Simulation summary

triclinic Cu₄O₃₂SeW₇Y₄ in #1
functional: HSE06
remark: the magnetic order is undecided
magnetic moment: 0.0 μ_B/atom

orthorhombic Al₂Zr in #65
functional: r²SCAN, from the Fermi surface
mean plasma energy ħω_p: 3.71 eV

orthorhombic Fe₃Ni in #65
functional: r²SCAN
shear modulus μ: 52 GPa
E: 144 GPa

cubic Ge₃₂Si₃₁Ta in #215
functional: r²SCAN
E_f: 0.1 eV per atom

tetragonal CaCl₄Mn in #88
functional: r²SCAN+U+rVV10
density: 2.74 g/cm^3
ΔE vs. competing phases: 34 meV per atom

rhombohedral Ba₃O₉Sc₄ in #148, gap: HSE06, wavelength: 589, thickness: 500
functional: r²SCAN with independent particles and HSE06's gap, where absorption reaches 1 per μm
remark: by direct transitions alone, 0.31 eV above the indirect gap
absorption onset (α = 1 μm⁻¹): 5.40 eV

orthorhombic MnO₄Ti₂ in #58
functional: r²SCAN
E_f: -2.8 eV per atom

orthorhombic N₂O₃Zr₃ in #63, Fᵢ
functional: the study of a defect (r²SCAN, against HSE06's band edges)
mid-gap defect formation energy in the most favourable chemical-potential limit: 1.19 eV
interstitial E_f at E_F = E_g/2 (elemental chemical potential): -3.40 eV

triclinic Fe₃Li₅O₁₀Ti₂ in #1
functional: r²SCAN+U
shear modulus μ: 74 GPa
E: 186 GPa

tetragonal Mg₄O₅V in #87, start: r²SCAN
functional: spin-polarised G₀W₀@r²SCAN (with r²SCAN+U's spin-orbit coupling added)
G0W0 quasiparticle band gap including spin-orbit coupling (r2SCAN starting point): 3.56 eV
energy separation between spin-up and spin-down conduction band minima from single-shot GW on r2SCAN with SOC: 0.00 eV
energy of the lowest unoccupied d level above the conduction band minimum (G0W0 on r2SCAN, with SOC): 1.60 eV

triclinic Ca₇O₃₂PbZn₂₄ in #1, non-spin-polarized
functional: B3LYP
volume per atom: 14 A^3/atom

trigonal NTaTi in #156, neutral V_N, N-rich growth conditions
functional: r²SCAN
formation energy: 4.2 eV

tetragonal HfNi₂Rh in #123, neutral V_Hf, Hf-rich growth conditions
functional: PBEsol
formation energy: 5.6 eV

NaHg2O2I in P6222
functional: r²SCAN+rVV10
volume per atom: 21 A^3/atom
observed: volume 21.50 Å³/atom (diffraction)

monoclinic Bi₃S₆Y in #11
functional: r²SCAN+rVV10
E_f: -0.9 eV per atom

monoclinic AlGa₃N₄ in #6
functional: HSE06
bulk modulus calculated with the HSE06 hybrid functional: 202 GPa
G_HSE06: 119 GPa
elastic modulus E at the HSE06 level: 299 GPa

tetragonal Mo₄Ta₃Ti₂ in #139
functional: r²SCAN
E_f: -0.1 eV per atom

orthorhombic CoTe₂Y₆ in #38, (011)-oriented surface
functional: r²SCAN
WF: 3.0 eV

rhombohedral Al₄C₅Ti₂ in #166
functional: r²SCAN
shear modulus μ: 132 GPa
E: 325 GPa

cubic Nb₃Sb₂Te₅ in #217, pair: Sb Te
functional: a learned potential
lowest two-atom swap energy from a machine-learned potential (MLIP-relaxed cells, no DFT relaxation): -0.01 eV
MLIP energy of the most stable alternative ordering relative to the crystal (smallest cells, or any cell if clearly below the crystal, relaxed with the MLIP but not DFT): -2 meV per atom

monoclinic BiCaLaO₆Sr in #7
functional: r²SCAN
E_f: -2.7 eV per atom

cubic GaNi₂Sc in #225
functional: r²SCAN+rVV10
E_f: -0.6 eV per atom

tetragonal Mo₃O₁₀Sr₄ in #139, (001)-oriented surface
functional: r²SCAN
surface energy σ: 0.8 J m⁻²

monoclinic As₃PSn₂Zn₂ in #5
functional: the study of doping limits (r²SCAN+rVV10, against HSE06's band edges)
n-type Fermi-level limit below E_C: -0.10 eV
p-type Fermi level limit above E_v: -0.16 eV
larger of the n-type and p-type doping limits: -0.10 eV

PrRhAl in Pnma, (112) surface
functional: r²SCAN
surface energy σ: 1.2 J m⁻²

tetragonal N₄Sc₄Ti in #87
functional: r²SCAN+rVV10
shear modulus μ: 126 GPa
E: 307 GPa

monoclinic As₇F₄₈N₈S₁₆Sb in #12
functional: rev-vdW-DF2
volume per atom: 16 A^3/atom

monoclinic As₈Ga₃₁NiSb₂₄ in #8
functional: r²SCAN+rVV10
volume per atom: 27 A^3/atom

Ba4Hf3O10 in I4/mmm, start: r²SCAN
functional: GW (G₀W₀@r²SCAN)
calculated band gap: 5.7 eV

hexagonal LiO₂Ta in #194
functional: r²SCAN+U
shear modulus μ: 118 GPa
E: 290 GPa

RuIr4 in I4/m
functional: r²SCAN
density: 20.57 g/cm^3
ΔE vs. competing phases: 4 meV per atom
cohesive energy per atom: 6.97 eV per atom
total density of states (TDOS) at E_F: 0.83 per eV per atom

PbGeS2 in R3m
functional: r²SCAN+rVV10
calculated band gap: 0.5 eV